DFT results

We ran PBE+D3(BJ) on 1T-NbSe$_{2}$ and found that its volume is 20.7 Å³ per atom. In experiments on NbSe2 (P-6m2), the volume is 21.56 Å³/atom (diffraction).

We ran PET-OMat-S+D3(BJ) (machine-learned potential) on AlScInN$_{3}$ (P2$_{1}$, No. 4) and found that its ΔH$_{f}$ is -1.11 eV/atom.

When SnTe (R-3m, No. 166) (same cell size and shape as GeTe) is calculated with DFT-PBEsol, the average distance from each atom to its closest neighbor is 2.972 Å and the mean distance between the tin site and the 6 closest atoms is 2.972 Å.

We ran DFT-PBEsol on ScMn5Sn2C2 (I4/mmm) and found that its ΔH$_{f}$ is -0.04 eV/atom.

When WZrFe$_{2}$O$_{8}$ (Amm2, No. 38) is calculated with PET-OMat-S (machine-learned potential) (remark: not the ground state), the bulk modulus is 59 GPa.

We ran RPBE on CuLaSrO$_{4}$ (I4mm, No. 107) and found that its electronic DOS in a window of about ±0.2 eV centered on the Fermi energy is 0.272 states/eV per atom.

We ran HSE06@PBE on zircon-type ZrSiO$_{4}$ (ε$_{biax}$ = +1.5% in the (100) plane) and found that its calculated min. direct gap is 7.058 eV.

When Ti$_{2}$HfSi$_{2}$ (I4/mmm, No. 139) is calculated with DFT-PBEsol, the electronic DOS in a window of about ±0.2 eV centered on the Fermi energy is 0.684 states/eV per atom.

We ran DFT (LDA) on A-type Y$_{2}$O$_{3}$ and found that its directionally averaged hole effective mass (harmonic mean) is 0.873 m_0.

When Al5InSb6 (P31m) (-1% biaxial strain in the (0001) plane) is calculated with DFT (LDA), the volume is 29.1 Å³ per atom.

We ran DFT-r2SCAN on ordered Sn$_{0.375}$Si$_{0.125}$Ge$_{0.5}$ (R3, No. 146) (ε$_{biax}$ = -1% in the (0001) plane) and found that its unit-cell parameter a is 10.19 Å, its lattice parameter c is 6.485 Å, its mass per unit volume is 5.769 g/cc, its average distance from each atom to its closest neighbor is 2.520 Å, its distance from silicon to the closest atom in its first coordination shell is 2.381 Å and its longest center-to-vertex distance in the Si coordination polyhedron is 2.563 Å.

When Ti$_{3}$WSi$_{3}$Ge (Pm, No. 6) (ε$_{biax}$ = +2.4% in the (001) plane) is calculated with PET-OMat-S (machine-learned potential), the volume is 15.7 Å³ per atom.